- SrMgGaGe2 (I-4m2): DFT-r2SCAN mean atomic volume 22.4 Å³ per atom
- Hg3I3N (No. 6): PET-OMAD-S (machine-learned potential) mean atomic volume 30.1 Å³ per atom
- Ga2SeTe2 (No. 44), at 8 GPa: DFT-PBEsol mean atomic volume 24.3 Å³ per atom
- AsH (No. 40): vdW-DF2 mean atomic volume 19.7 Å³ per atom
- AlCuSe4Sn (No. 82): AM05 mean atomic volume 24.8 Å³ per atom
- BaSn2S3 (P-3m1): TM mean atomic volume 27.0 Å³ per atom [expt.: BaSn2S3 (P21/m): volume 26.70 Å³/atom (diffraction)]
- SrCaZnTe3 (Cmcm): PET-OMAD-S (machine-learned potential) mean atomic volume 30.4 Å³ per atom
- AlBiHNa (No. 186): DFT-r2SCAN mean atomic volume 23.6 Å³ per atom
- V3W2 (No. 166): DFT-r2SCAN mean atomic volume 14.3 Å³ per atom
- Al2NiTi (No. 123): DFT (LDA) mean atomic volume 13.4 Å³ per atom
- HfNiP (No. 187), +2.4% biaxial strain in the (0001) plane: DFT-HSE06 mean atomic volume 14.7 Å³ per atom
- Bi2CaCu4 (No. 166): MACE-MPA-0 (machine-learned potential) mean atomic volume 20.1 Å³ per atom